Computed values

We ran r2SCAN and r2SCAN+rVV10 on Sn3SrSe4 [Pm] (remark: signs depend on the cell's orientation) and found that its Pockels tensor component r33 is 11.3 pm/V, its Pockels tensor component r11 is -6.02 pm/V, its Pockels tensor component r62 is -4.36 pm/V, its Pockels tensor component r53 is -3.84 pm/V, its Pockels tensor component r31 is -3.59 pm/V and its Pockels tensor component r21 is -2.76 pm/V. We ran r2SCAN on SbO5As [C2/c] and found that its avg. on-site spring constant k of Sb is 586 N/m, its avg. on-site spring constant k of As is 780 N/m and its avg. on-site spring constant k of O is 285 N/m. We ran r2SCAN + SOC on MgAg2SiTe4 [I-42m] (remark: The undoped crystal's own electrons and holes change the coefficient by 10 μV/K or more up to 10¹⁸ per cm³ at 900 K, and the second set's often at heavier doping and lower temperature too. Those values hang on the gap, and on giving electrons and holes the same relaxation time. r2SCAN usually makes a gap too narrow. HSE06 gives these bands a gap of 1.22 eV) and found that its Seebeck coefficient S of the undoped material at 600 K is -288 uV/K and its Seebeck coefficient S of the undoped material at 900 K is -129 uV/K. We ran HSE06 + SOC on Cu2Bi2O2SeS [P4mm] and found that its undoped thermopower at 600 K with ∇T along a is -362 uV/K, its undoped thermopower at 900 K with ∇T along a is -286 uV/K, its intrinsic Seebeck coefficient along the c axis at 600 K is -360 uV/K and its intrinsic Seebeck coefficient along the c axis at 900 K is -254 uV/K. When Li2KBO3 [Pnma] is calculated with r2SCAN, the calculated bandgap is 4.91 eV. We ran HSE06 + SOC on conduction-band electrons in AsSeI [P21/c] and found that its Seebeck coefficient (1e+18 cm⁻³ doping, 600 K) is -608 uV/K, its Seebeck coefficient (1e+19 cm⁻³ doping, 600 K) is -411 uV/K, its Seebeck coefficient (1e+20 cm⁻³ doping, 600 K) is -224 uV/K and its Seebeck coefficient (1e+21 cm⁻³ doping, 600 K) is -80 uV/K. When GeV2O4F2 [Pnma] is calculated with r2SCAN+U, the nearest-neighbour Ge–O distance is 1.74 Å and the nearest-neighbour V–F distance is 1.94 Å. When Nd2Zr2O7 [Fd-3m] is calculated with r2SCAN, the electron Fröhlich parameter αe is 2.52, the binding energy of the electron polaron is 181 meV, the polaron-renormalized electron effective mass is 1.4 m0 and the effective LO phonon energy ħω_LO is 69 meV. When electrons in beta-InSe [P63/mmc] is calculated with HSE06 + SOC, the Seebeck coefficient (1e+18 cm⁻³ doping, 900 K) is -381 uV/K, the Seebeck coefficient (1e+19 cm⁻³ doping, 900 K) is -195 uV/K and the Seebeck coefficient (1e+20 cm⁻³ doping, 900 K) is -84 uV/K. When IrRhSr2O8 [P-1] is calculated with r2SCAN (remark: without LO-TO splitting), the top zone-centre optical mode is 780 cm-1. We ran r2SCAN and r2SCAN+rVV10 on GaPSe2S2 [P1] and found that its total (electronic + ionic) dielectric constant is 8.7. When Sr2Ni2ZrS5 [C2/m] (at 300 K) is calculated with r2SCAN, the a-axis κph within one 100 nm crystallite is 1.2 W/m·K, the phonon thermal conductivity in the b direction inside one 100 nm grain is 2.3 W/m·K and the phonon thermal conductivity in the c direction inside one 100 nm grain is 1.0 W/m·K. We ran HSE06 + SOC on conduction-band electrons in Ca2GeSe3 [Immm] and found that its Seebeck coefficient (1e+18 cm⁻³ doping, 600 K) is -573 uV/K, its Seebeck coefficient (1e+19 cm⁻³ doping, 600 K) is -376 uV/K, its Seebeck coefficient (1e+20 cm⁻³ doping, 600 K) is -185 uV/K and its Seebeck coefficient (1e+21 cm⁻³ doping, 600 K) is -58 uV/K. We ran r2SCAN on barium zinc oxide [Cmcm] (evaluated at temperature T = 600 K) and found that its a-axis κph within one 100 nm crystallite is 2.5 W/m·K, its phonon thermal conductivity in the b direction inside one 100 nm grain is 1.4 W/m·K and its phonon thermal conductivity in the c direction inside one 100 nm grain is 1.9 W/m·K. We ran r2SCAN on delafossite copper(I) aluminate [R-3m] (evaluated at temperature T = 600 K) and found that its median MFP of heat-carrying phonons is 21 nm, its median group velocity vg of the heat carriers is 5.0 km/s and its median phonon lifetime (heat-carrying modes) is 3.6 ps. In the lab, AlN (F-43m) shows a highest zone-centre phonon of 646 cm⁻¹ (film, infrared spectroscopic ellipsometry). When zinc blende aluminium nitride is calculated with r2SCAN (remark: without LO-TO splitting), the top zone-centre optical mode is 664 cm-1. When alpha-sodium disulphide is calculated with r2SCAN, the square root of the c-axis mean-square displacement (MSD) of Na at 298 K is 0.146 Å, the 298 K rms displacement ⟨u_⊥c²⟩^(1/2) of sodium atoms is 0.136 Å, the square root of the c-axis mean-square displacement (MSD) of S at 298 K is 0.119 Å and the 298 K rms displacement ⟨u_⊥c²⟩^(1/2) of sulfur atoms is 0.134 Å. When Zn2MgO3 [Imm2] is calculated with r2SCAN (remark: signs depend on the cell's orientation), the r42 (ionic) is -0.61 pm/V, the r51 (ionic) is 0.50 pm/V, the r23 (ionic) is -0.61 pm/V, the r13 (ionic) is 0.26 pm/V and the r33 (ionic) is -0.01 pm/V. We ran r2SCAN on PbLi10Si2O10 [C2/m] and found that its maximum polar LO phonon wavenumber is 1016 cm-1. When Ag2SrGeSe4 [I222] is calculated with r2SCAN + SOC (remark: The undoped crystal's own electrons and holes change the coefficient by 10 μV/K or more up to 10¹⁹ per cm³ at 600 K and up to 10¹⁹ at 900 K, and the second set's often at heavier doping and lower temperature too. Those values hang on the gap, and on giving electrons and holes the same relaxation time. r2SCAN usually makes a gap too narrow. HSE06 gives these bands a gap of 0.73 eV), the undoped thermopower at 300 K with ∇T along a is 86 uV/K, the undoped thermopower at 600 K with ∇T along a is 21 uV/K, the undoped thermopower at 900 K with ∇T along a is 5 uV/K, the intrinsic Seebeck coefficient along the b axis at 300 K is 121 uV/K, the intrinsic Seebeck coefficient along the b axis at 600 K is 63 uV/K and the intrinsic Seebeck coefficient along the b axis at 900 K is 55 uV/K. When HfDy2S5 [Pnma] (evaluated at temperature T = 600 K) is calculated with r2SCAN, the phonon thermal conductivity along the a axis is 1.4 W/m·K, the κL,b is 1.9 W/m·K and the κL along c is 1.8 W/m·K. When AgP3Se6 [C2] is calculated with HSE06 + SOC, the intrinsic conductivity normalised by the relaxation time τ at 900 K is 0.0011 ×10¹⁸ per Ω m s. When ordered LiTa0.125Nb0.875O3 [R3] is calculated with r2SCAN, the highest thickness-shear piezoelectric coupling K² is 48.3 %, the largest effective transverse piezoelectric coefficient of a clamped film is 4.31 C/m² and the largest piezoelectric energy harvesting (PEH) figure of merit is 44.5 GPa. When CuAgCa2F8 [P-1] (evaluated at temperature T = 300 K) is calculated with r2SCAN, the median MFP of heat-carrying phonons is 16 nm, the median group velocity vg of the heat carriers is 2.6 km/s and the median phonon lifetime (heat-carrying modes) is 5.7 ps.